Crystal & Symmetry & System & Method & Remark & Result & experiment \\
\hline
CoPtAl & F-43m & - & EAM (force field) & - & lowest q = 0 optical phonon frequency ν_opt (minus sign if imaginary) 195.5 cm^-1 & - \\
WNiAl2 & Fm-3m, #225 & using the NbNiAl2 cell parameters & DFT-LDA & - & net magnetic moment μ 0.0 μB per atom & - \\
In3Al2P5 & I-4m2 & +2% biaxial strain in the (001) plane & PET-OMat-S (machine-learned potential) & - & strain energy 5.564 meV per atom; average in-plane stress (σ_xx + σ_yy)/2 (tensile > 0) 1.813 GPa & - \\
B2 AgSc & Pm-3m & - & DFT (PBEsol) & - & V/N 19 Å3/atom & volume 19.86 Å³/atom (diffraction) \\
InAl2Sb2As & Imm2 & - & DFT (PBEsol) & - & formation energy per atom -0.1 eV per atom & - \\
InGaAl2S5O & P1, #1 & ε_biax = +3% in the (001) plane, all other strains zero & DFT (PBEsol) & - & CBM effective mass 0.18 m0 & - \\
Cs3VGe2O7 & C2/c & - & PBE+U & - & formation energy per atom -2.2 eV per atom & - \\
tetragonal perovskite BaTiO3 & - & - & DFT (PBE) & - & V/N 13 Å3/atom & volume 12.86 Å³/atom (diffraction) \\
NaTaO3 & R-3, #148 & - & GLLB-SC & doubtful & CBM effective mass 2.72 m0 & - \\
TiV4Mo & F-43m, #216 & uniaxial strain ∥ [001]: +1.6%, transverse dimensions constant & CHGNet 0.3.0 (machine-learned potential) & - & strain energy 3.235 meV per atom; applied uniaxial stress (σ > 0 for tension) 3.955 GPa & - \\
hcp Zn & - & under uniaxial strain of +2% in the [0001] direction & PBE+D3(BJ) & - & V/N 15 Å3/atom & unstrained Zn (P63/mmc): volume 15.21 Å³/atom (diffraction) \\
elpasolite Cs2NaInCl6 & - & - & DFT (PBEsol) & - & incompressibility 22 GPa & - \\
SrHfO3 & P4/mbm & - & DFT (PBEsol) & - & lattice parameter a 5.713 angstrom; unit-cell parameter c 4.135 angstrom; density 7.729 g/cm3; mean nearest-neighbour distance 2.174 angstrom & SrHfO3 (orthorhombic perovskite, Pnma): density 7.6 g/cm³ \\
LuSnPBr & R3m, #160 & - & r2SCAN meta-GGA & doubtful: it includes the strain energy of another functional's geometry & formation energy per atom -1.0 eV per atom & - \\
Ti2NbN3 & Immm, #71 & under uniaxial strain of -0.75% in the [100] direction & PET-OMat-S (machine-learned potential) & - & V/N 10 Å3/atom & - \\
rhombohedral Sb & R-3m, #166 & (0001) in-plane biaxial strain of -1.2% & r2SCAN meta-GGA & - & V/N 31 Å3/atom & unstrained Sb (R-3m): volume 30.20 Å³/atom (diffraction) \\
La2LuAl3O9 & Cmmm, #65 & - & DFT (PBE) & - & CBM effective mass 0.55 m0 & - \\
cubic Cs3AlF6 & - & under uniaxial strain of +2% in the [111] direction & r2SCAN meta-GGA & - & calculated E_g^dir 7.370 eV & - \\
BaPbSn2O6 & Amm2, #38 & (001) in-plane biaxial strain of +0.5% & r2SCAN meta-GGA & without LO-TO splitting & top zone-centre optical mode 685 cm^-1 & - \\
Al4PAs3 & Cm, #8 & - & SevenNet-l3i5 (machine-learned potential) & - & θ_D from the mean sound velocity 370.0 K & - \\
Sr2ZrRuO6 & I4/m, #87 & pressure: 4.5 GPa & DFT (PBE) & - & net magnetic moment μ 0.2 μB per atom & - \\
YPt2PbP & P4/nmm, #129 & - & DFT (PBEsol) & - & DOS near E_F (about ±0.2 eV) 0.421 states/eV per atom & - \\
Sn2Se3Te & P3m1, #156 & - & PBE+D3(BJ) & - & DOS near E_F (about ±0.4 eV) 0.461 states/eV per atom & - \\
CaAg2GeO4 & I-42m, #121 & under uniaxial strain of +1.6% in the [100] direction & DFT (PBE) & - & calculated E_g^dir 0.441 eV & - \\
Sr2MnO4 & I4/mmm, #139 & - & DFT (PBEsol) & - & lattice parameter a 3.756 angstrom; unit-cell parameter c 12.45 angstrom; density 5.563 g/cm3; mean nearest-neighbour distance 2.070 angstrom & a = 3.79, c = 12.43 Å (K2MgF4 type) \\
PdNi2Sn & Fm-3m, #225 & - & SevenNet-l3i5 (machine-learned potential) & - & V/N 14 Å3/atom & - \\
Al2PAs & R3m & +2% biaxial strain in the (0001) plane & r²SCAN+D3(BJ) & - & strain energy 9.725 meV per atom; average in-plane stress (σ_xx + σ_yy)/2 (tensile > 0) 3.581 GPa & - \\
GdN & Fm-3m & -1.5% biaxial strain in the (001) plane & DFT (PBEsol) & - & density 9.741 g/cm3; mean nearest-neighbour distance 2.426 angstrom; shortest N–neighbor distance in the first coordination shell 2.426 angstrom; first-shell N bond distance (max.) 2.481 angstrom; (001) out-of-plane strain 0.757 % & unstrained GdN (cubic, Fm-3m): density 9.1 g/cm³ (298 K) \\
B2 SrCd & - & - & PBE+D3 & - & DOS near E_F (about ±0.2 eV) 0.707 states/eV per atom; Fermi velocity averaged over the Fermi surface 5.812 10⁵ m/s; shear modulus (VRH average) 14.51 GPa; Hill-averaged Young's modulus 36.04 GPa; stiffness matrix element C11 37.01 GPa; stiffness matrix element C12 16.44 GPa & - \\
Cd2NF & P-3m1 & - & r2SCAN meta-GGA & - & DOS near E_F (about ±0.2 eV) 0.179 states/eV per atom; Fermi velocity averaged over the Fermi surface 2.080 10⁵ m/s & - \\
Cs2ThF6 & P-62m, #189 & - & SevenNet-0 (machine-learned potential) & - & formation energy per atom -3.6 eV per atom & - \\
CuAu-type NiPt & - & NSP calculation & DFT (PBEsol) & - & DOS near E_F (about ±0.4 eV) 1.723 states/eV per atom; relative energy E_rel (FM-initialized state taken as zero) 16.89 meV per Ni atom & - \\